formula  symmetry  case  functional  remark  result  measured
tetragonal La4Se5Sr  I4/mmm  (110)-oriented surface, d_slab = 9.1 Å  HSE06  -  theoretical band gap Eg 0.00 eV  -
tetragonal CoRuScZr  P4mm  -  PBEsol  -  vt (polycrystal) 2.994 km/s; Debye temperature from elastic constants 397.2 K  -
Ta4V4FeCo3  P422  -  PBEsol  -  formation energy from the elements -0.13 eV per atom  -
Y2Au2Zn2Hg  C2/m  -  r2SCAN+SOC  doubtful: it includes the strain energy of another functional's geometry  mixing enthalpy with respect to C2/m Y2Au2Zn3 and C2/m Y2Au2Hg3 -20.09 meV per atom  -
trigonal CaF6GaLi  P312  (11-20)-oriented surface, d_slab = 10.2 Å  r2SCAN+D3(BJ)-ATM+SOC  -  ionization potential 8.83 eV  -
tetragonal CHfN2Zr2  I4/mmm  (110)-oriented surface, d_slab = 6.9 Å  r²SCAN  -  theoretical band gap Eg 0.00 eV  -
tetragonal Ca3La5  P4/mmm  -  r²SCAN  -  near-Fermi-level density of states (DOS, window half-width ≈ 0.4 eV) 1.406 states/eV per atom  -
tetragonal Mg5Zr4  I4/mmm  -  PBEsol  -  theoretical band gap Eg 0.00 eV  -
Zn2BiVO6  P-1  As substituting for O (site 1 of 6), 1 in 24  r2SCAN+D3(BJ)-ATM  -  M_tot per cell 1 Bohr magnetons; highest spin magnetic moment among all atomic sites 0.335 Bohr magnetons  -
orthorhombic calcium orthostannate  Pbam  Mg_Ca center, 1 of 8 replaced  PET-OMAD-S (machine-learned potential)  -  substitutional energy 1.29 eV  -
tetragonal GeSiTi4  P4/mcc  -  MACE-MPA-0 (machine-learned potential)  -  formation energy from the elements -0.61 eV per atom  -
monoclinic F4FeMg  C2/c  Cl_F center (next to 1 Fe and 2 Mg), 1 of 16 replaced  r2SCAN+rVV10  doubtful: it includes the strain energy of another functional's geometry  substitutional energy 2.94 eV  -
Ag3PSe4  Pmn21  (100) surface, 3.9 Å film  PBEsol  -  surface energy per unit area 0.46 J m⁻²  -
orthorhombic dimolybdenum carbide  Pnnm  (001)-oriented surface, d_slab = 10.5 Å  HISS  -  near-Fermi-level density of states (DOS, window half-width ≈ 0.2 eV) 0.514 states/eV per atom  -
α-lanthanum disulfide  P21/c  -  PBEsol  -  atomic volume 22.2 Å³/atom  LaS2 (Pnma): volume = 22.93 Å³/atom (diffraction)
Y2Se2Te  Immm  -  HSE06  -  B0 42 GPa  -